Calculated properties

Compound	Symmetry	Method	Remark	Result	measured
Tb3Mn2Co7	R-3m	r2SCAN	4f moments left out	largest atomic moment 3.38 μB; magnetisation 0.99 T; size of the spin polarisation at Fermi level 56 %; lead of parallel spins over the best other order 59 meV per magnetic atom	-
HoMn6Sn6	P6/mmm	r2SCAN	4f moments left out; the magnetic order is undecided	largest atomic moment 3.64 μB; magnetisation 0.00 T; size of the spin polarisation at Fermi level 0.00 %; lead of parallel spins over the best other order -3 meV per magnetic atom	ordered moment 8.43 μB (for Ho, quoted experimental value), saturation moment per atom 0.2508 μB (10 K, magnetization)
Mg<sub>2</sub>Ni<sub>3</sub>O<sub>5</sub>	Immm	r2SCAN+U	-	largest atomic moment 1.68 μB; magnetisation 0.00 T; lead of parallel spins over the best other order -64 meV per magnetic atom	-
trirutile-type nickel antimonate	-	r2SCAN	-	largest atomic moment 1.66 μB; magnetisation 0.00 T; lead of parallel spins over the best other order -9 meV per magnetic atom	ordered moment 1.6 μB (for Ni, 1.5 K, neutron powder diffraction)